formula & symmetry & case & expt. & functional & remark & result \\
\hline
ordered InSbTe1.5Se1.5 & - & 2D sheet & - & HSE06 & doubtful: it includes the strain energy of another functional's geometry & enthalpy of mixing from the two-dimensional end members InSbTe3 and InSbSe3 of the same structure type 17.50 meV per atom \\
Y3TiCd5Si6 & P31m & - & - & r2SCAN & - & density of states within about 0.4 eV of the Fermi energy 0.289 states/eV per atom \\
In2Al4NP5 & P1 & neutral Al vacancy (site 3 of 4), 24-atom cell & - & mBJ & doubtful & total spin moment per cell 0.000 μ_B; largest on-site spin moment 0.000 μ_B \\
ordered In0.5Ga0.5Se & P-3m1 & - & - & PBE+D3(BJ) & - & bulk modulus B0 28 GPa \\
HfSiO4 & I41/amd & In substituting for Hf, 1 in 6 & - & PBE & doubtful & total spin moment per cell 0.353 μ_B; largest on-site spin moment 0.019 μ_B \\
indium tribromide & C2/m & - & a = 6.646, b = 11.641, c = 6.633 Å (diffraction, on the paper's own axes), density = 4.74 g/cm³ (monoclinic) & r2SCAN+D3(BJ) & - & cell parameter a 6.751 Å; b 11.68 Å; unit cell dimension c 6.718 Å; crystal density 4.703 g/cm³; average nearest-neighbor distance 2.692 Å; conventional unit cell angle β 109.1 degrees \\
ordered Hf0.5Ti0.5O2 & I-4m2 & - & - & PBEsol+U & - & cell volume per atom 12.8 Å^3/atom \\
Zr4CN & Cmmm & - & - & SevenNet-l3i5 (machine-learned potential) & - & heat of formation -0.91 eV atom⁻¹ \\
gallium(II) telluride & - & 2D sheet & - & HSE03 & - & electron affinity χ 3.42 eV \\
germanium oxide & P43212 & (001) facet, 7.3 Å film & bulk GeO2 (rutile, P42/mnm): band gap = 4.68 eV (10 K, optical absorption) & HSE06@PBE & - & calculated band-gap energy 3.72 eV \\
2H β-gallium(II) selenide & - & - & GaSe (phase not stated): formation enthalpy = -35 kcal/mol, or -0.759 eV/atom (298 K, combustion calorimetry) & PBEsol+D3(BJ) & - & heat of formation -0.55 eV atom⁻¹ \\
NaCl-type indium(II) telluride & - & (001) facet, 15.7 Å film & - & PET-OMat-S (machine-learned potential) & - & E_surf 0.15 J m⁻² \\
LaCoSi & P4/nmm & (100) facet, 8.0 Å film & - & LDA & doubtful: it includes the strain energy of another functional's geometry & E_surf 1.41 J m⁻² \\
ordered Hf0.5Zr0.5O2 & Pmmn & (100) facet, 3.6 Å film & - & SevenNet-l3i5 (machine-learned potential) & - & E_surf 0.81 J m⁻² \\
Si3CGe2 & P3m1 & neutral germanium vacancy defect (site 1 of 2), 24-atom cell, from the pure elements & - & MACE-MPA-0 (machine-learned potential) & - & E_form 0.67 eV \\
Si8C7Ge & Pm & gallium-on-silicon substitution (site 1 of 8), 1 in 16 & - & PBE & - & density of states within about 0.4 eV of the Fermi energy 0.015 states/eV per atom \\
PdNiSi2 & Pmn21 & (100) surface, 8.5 Å film & - & r2SCAN & - & vacuum work function 4.77 eV \\
scheelite-type zirconium orthogermanate & - & - & volume = 10.41 Å³/atom (diffraction) & PET-OMAD-S (machine-learned potential) & - & cell volume per atom 10.4 Å^3/atom \\
InGa2As3 & Imm2 & - & - & LDA & - & cell parameter a 4.070 Å; b 12.21 Å; unit cell dimension c 5.761 Å; crystal density 5.559 g/cm³; average nearest-neighbor distance 2.461 Å; closest atom–atom distance 2.437 Å \\
HfSi3O8 & Immm & - & - & r2SCAN & - & cell volume per atom 9.0 Å^3/atom \\
PdTaNbS6 & Cm & - & - & r2SCAN+D3(BJ) & - & average interlayer spacing 5.811 Å \\
cubic diamond (carbon) & - & (111) facet, 22.7 Å film, hydrogen-capped & - & PBE & - & electron affinity χ 0.83 eV \\
ordered Al0.25In0.75P0.5As0.5 & Fmm2 & - & - & PBE+D4 & - & harmonic mean of the directional hole effective masses 0.125 m_0 \\
ordered GeTe0.75Se0.25 & R3m & - & - & MACE-MPA-0 (machine-learned potential) & - & isotropic shear modulus μ (Hill approximation) 14.71 GPa; VRH-averaged elastic modulus E 38.05 GPa; stiffness matrix element C11 70.35 GPa; stiffness matrix element C12 20.71 GPa; stiffness matrix element C13 22.39 GPa; stiffness matrix element C33 29.72 GPa \\